Crystal; Space group; System; observed; Theory; Remark; Result
SrPtO3; Imma; -; -; r²SCAN0; -; volume 12.1 Å³ per atom
CuAgZnTiS₄; I4̄, #82; -; -; HSE06; -; mean electron effective mass 1.40 electron masses
CsBi₂F₇; Cmmm, #65; 2.5 GPa; -; PBEsol; without LO-TO splitting; highest zone-center phonon frequency 470 cm⁻¹
Ga₃Al₂AsSb₄; Imm2, #44; -; -; r2SCAN; -; hole mass (harmonic mean over directions) 0.120 m_e
WMoSi₂; Imm2, #44; using the WTiSi₂ cell parameters; -; HSE06; -; "density of states within about 0.2 eV of the Fermi level 0.587 states/eV per atom; mean Fermi velocity 5.937 10⁵ m/s"
Ga₃Al₄Sb₇; I4̄m2, #119; -; -; r2SCAN; -; "density 4.749 g/cm³; mean distance to the nearest neighbour 2.665 Å; lattice constant a 4.360 Å; lattice constant c 43.03 Å; mean distance from the Sb site to its 4 nearest neighbours 2.667 Å"
TaPtAl; F4̄3m, #216; -3.6% uniaxial deformation along [110]; -; HSE06; -; calculated band gap 0.67 eV
Sr₄AsBiO; I4mm, #107; -; -; MACE-MPA-0+D3(BJ) (machine-learned potential); -; bulk modulus 44 GPa
CsInMo₂O₈; P3̄m1, #164; using the RbInMo₂O₈ cell parameters; -; HSE06; without LO-TO splitting; highest zone-center phonon frequency 1022 cm⁻¹
wurtzite AlN; P63mc; -1% uniaxial strain along [0001]; -; revTPSS; -; "energy relative to the unstrained cell 1.070 meV/atom; uniaxial stress, positive in tension -3.087 GPa"
Pb₂Ge₇Si; Cm, #8; -; -; r2SCAN; -; volume 25.7 Å³ per atom
Ca2VAsO7; Cm; +0.5% uniaxial strain along [100]; -; mBEEF; -; "energy relative to the unstrained cell 0.111 meV/atom; uniaxial stress, positive in tension 0.260 GPa"
NbWRu₆Si₄; I4/mmm, #139; 6 GPa; -; r2SCAN; without LO-TO splitting; highest zone-center phonon frequency 439 cm⁻¹
W₃MoS₅Se₃; P3m1, #156; uniaxially strained by +1.6% along [112̄0], zero transverse strain; -; CHGNet 0.3.0+D3(BJ) (machine-learned potential); -; lowest optical phonon at the zone centre (negative if imaginary) 11.83 cm⁻¹
TiMoPt₂Al₄; Pmmm, #47; -; -; PBEsol; -; formation energy -0.60 eV per atom
BeTe; R-3m; -; BeTe (zincblende, F-43m): band gap 2.7 eV; r²SCANh; -; calculated band gap 2.66 eV